DFT results

[PBE+D3(BJ)] AgSbBr4 (P3m1) (remark: without LO-TO splitting): highest optical phonon frequency at Γ = 203 1/cm
[MEAM (force field)] MnFeCo3Ni3 (P-4m2) (remark: without LO-TO splitting): highest optical phonon frequency at Γ = 293 1/cm
[Tersoff (force field)] SiGe (P63/mmc) (remark: without LO-TO splitting): highest optical phonon frequency at Γ = 502 1/cm; vs experimental value: Si0.5Ge0.5 (diamond-type random alloy, Fd-3m): highest zone-centre phonon = 490 cm⁻¹ (film, 300 K, Raman scattering)
[DFT-PBEsol] SnSrTi2O6 (Amm2) (remark: without LO-TO splitting): highest optical phonon frequency at Γ = 722 1/cm
[PET-OMat-S (machine-learned potential)] Hf2Ti2MoN5 (I4mm) (remark: without LO-TO splitting): highest optical phonon frequency at Γ = 612 1/cm
[DFT-PBEsol] rock-salt niobium(IV) carbide (Fm-3m) (remark: without LO-TO splitting): highest optical phonon frequency at Γ = 542 1/cm; vs experimental value: zone-centre TO phonon = 17 THz (zone-centre optical mode, TO and LO not distinguished)
[EAM (force field)] hcp Ru (P63/mmc), -0.5% biaxial strain in the (0001) plane (remark: without LO-TO splitting): highest optical phonon frequency at Γ = 320 1/cm
[PBE+D3(BJ)] In2SeS (R3m), -1.5% uniaxial strain along [0001] (remark: without LO-TO splitting): highest optical phonon frequency at Γ = 260 1/cm
[PET-OMAD-S (machine-learned potential)] Cs2Ge2Cl5Br (Cmmm) (remark: without LO-TO splitting): highest optical phonon frequency at Γ = 226 1/cm
[PET-OMat-S+D3(BJ) (machine-learned potential)] CuGaW2O8 (P2) (remark: without LO-TO splitting): highest optical phonon frequency at Γ = 826 1/cm
[PET-OMat-S (machine-learned potential)] rock-salt scandium(III) nitride, +3.38% shear strain between [110] and [001] (remark: without LO-TO splitting): highest optical phonon frequency at Γ = 279 1/cm; vs experimental value: ScN (Fm-3m): highest zone-centre phonon = 340.7 cm⁻¹ (film, spectroscopic ellipsometry)
[DFT-PBE] In2PAs (P-4m2) (remark: without LO-TO splitting): highest optical phonon frequency at Γ = 277 1/cm
[DFT (LDA)] CsPbClBr2 (P4/mmm) (remark: without LO-TO splitting): highest optical phonon frequency at Γ = 184 1/cm
[DFT (LDA)] CsBiF4 (R-3m) (remark: without LO-TO splitting): highest optical phonon frequency at Γ = 445 1/cm
[DFT-PBE] Rb2PdCl6 (rubidium hexachloropalladate(IV)) (Fm-3m), on the lattice of Cs2PdCl6 (remark: without LO-TO splitting): highest optical phonon frequency at Γ = 317 1/cm
[PET-OMAD-S (machine-learned potential)] RhIrO4 (Cmmm), at 12 GPa (remark: without LO-TO splitting): highest optical phonon frequency at Γ = 804 1/cm